SevenNet-0+D3(BJ) (machine-learned potential) run on Au4SnSiS6 [Cm, #8] finished: volume = 22.3 Å³/atom
SevenNet-l3i5 (machine-learned potential) run on Rb2Li2ThO4 [C2/m, #12] finished: volume = 17.6 Å³/atom
HSE06 run on MgMn2Au3 [P4/mmm, #123] (remark: not the ground state) finished: volume = 17.4 Å³/atom
PBEsol run on potassium metagallate (KGaO2) [I-42d, #122] finished: volume = 15.0 Å³/atom; vs expt.: KGaO2 (Pbca): volume 15.07 Å³/atom (diffraction)
r2SCAN run on RbSrTlCl6 [P312, #149] finished: volume = 35.2 Å³/atom
PET-OMat-S (machine-learned potential) run on Nb3Pd2 [I4/mmm, #139], biaxial ε∥ = -3%, (001) plane finished: volume = 16.3 Å³/atom
r2SCAN run on CaZn2Al2Se6 [P1, #1] finished: volume = 26.3 Å³/atom
r2SCAN run on NbRhPb [F-43m] finished: volume = 20.3 Å³/atom